{"compound": "Y2SnS", "space_group": "I41/amd", "method": "LDA", "remark": "doubtful: it includes the strain energy of another functional's geometry", "heat of formation [eV atom⁻¹]": -1.46}
{"compound": "ZrPtGa₂ intermetallic", "space_group": "Pnma, #62", "method": "PBEsol", "heat of formation [eV atom⁻¹]": -0.81}
{"compound": "UAsTe", "space_group": "P4/nmm, #129", "method": "PET-OMat-S (machine-learned potential)", "heat of formation [eV atom⁻¹]": -0.67}
{"compound": "Ti4Rh2Pt2Cu3AgAl4", "space_group": "I-42m", "method": "PBEsol", "heat of formation [eV atom⁻¹]": -0.64}
{"compound": "LaYAl₂O₆ (lanthanum yttrium aluminum oxide)", "space_group": "Imm2, #44", "method": "vdW-DF-cx", "remark": "doubtful: it includes the strain energy of another functional's geometry", "heat of formation [eV atom⁻¹]": -3.67}
{"compound": "IrCu₃ intermetallic", "space_group": "P4/nmm, #129", "method": "SG4", "remark": "doubtful: it includes the strain energy of another functional's geometry", "heat of formation [eV atom⁻¹]": 0.04}
{"compound": "CoRhNi₄Si₆ (cobalt rhodium nickel silicide)", "space_group": "I4/mmm, #139", "method": "RPA@r²SCAN", "heat of formation [eV atom⁻¹]": -0.19}
{"compound": "YHOS", "space_group": "P2₁/m, #11", "method": "SevenNet-l3i5 (machine-learned potential)", "heat of formation [eV atom⁻¹]": -2.04}
{"compound": "Cd₃S₂Te", "space_group": "Fdd2, #43", "method": "PBEsol", "heat of formation [eV atom⁻¹]": -0.53}
{"compound": "Mo₄InGeC₂", "space_group": "P6̄m2, #187", "method": "HSE06", "remark": "doubtful: it includes the strain energy of another functional's geometry", "heat of formation [eV atom⁻¹]": -0.05}
{"compound": "BaSr₂ReO₆ (barium strontium rhenium oxide)", "space_group": "I4/m, #87", "method": "r²SCAN", "heat of formation [eV atom⁻¹]": -2.54}
{"compound": "NbSn2PtS8", "space_group": "P2/m", "system": "sheet, 1 layer", "method": "vdW-DF2", "heat of formation [eV atom⁻¹]": -0.51}
{"compound": "Hf₃Ti₃Si₄ (hafnium titanium silicide)", "space_group": "Amm2, #38", "method": "r²SCAN", "heat of formation [eV atom⁻¹]": -0.79}
{"compound": "Mg₄AlGa₃S₁₀ (magnesium aluminum gallium sulfide)", "space_group": "Cm, #8", "method": "MACE-MPA-0+D3(BJ) (machine-learned potential)", "heat of formation [eV atom⁻¹]": -1.20}
{"compound": "HfMoN2", "space_group": "P-6m2", "method": "r²SCAN", "heat of formation [eV atom⁻¹]": -1.02}
{"compound": "CaFeNiSi₂ (calcium iron nickel silicide)", "space_group": "I4̄m2, #119", "method": "WC", "remark": "doubtful: it includes the strain energy of another functional's geometry", "heat of formation [eV atom⁻¹]": -0.60}
{"compound": "MgAl2Nb6C3", "space_group": "Cm", "method": "r²SCAN", "heat of formation [eV atom⁻¹]": -0.54}
{"compound": "Ca₃Mg₃Ni₄O₁₂ (calcium magnesium nickel oxide)", "space_group": "Cmmm, #65", "method": "PBEsol", "heat of formation [eV atom⁻¹]": -1.78}
{"compound": "Al₈C₂S₇O", "space_group": "Cm, #8", "method": "PBEsol", "heat of formation [eV atom⁻¹]": -0.89}
{"compound": "BaSr₂Cu intermetallic", "space_group": "R3̄m, #166", "method": "LDA", "remark": "doubtful: it includes the strain energy of another functional's geometry", "heat of formation [eV atom⁻¹]": 0.11}
{"compound": "RhPt₅ intermetallic", "space_group": "P4/mmm, #123", "method": "r²SCAN+SOC", "remark": "doubtful: it includes the strain energy of another functional's geometry", "heat of formation [eV atom⁻¹]": 0.00}
{"compound": "Cd5HgS3TeSe2", "space_group": "Cm", "method": "r²SCAN", "heat of formation [eV atom⁻¹]": -0.63}
{"compound": "CaMg₂CdTe₄ (calcium magnesium cadmium telluride)", "space_group": "I4/mmm, #139", "method": "rMS-RPBEl", "heat of formation [eV atom⁻¹]": -0.87}
{"compound": "beta-FeB", "space_group": "Pnma", "experiment": "formation enthalpy -73 kJ/mol (quoted from thermochemical reference data)", "method": "LDA", "remark": "doubtful: it includes the strain energy of another functional's geometry", "heat of formation [eV atom⁻¹]": -0.51}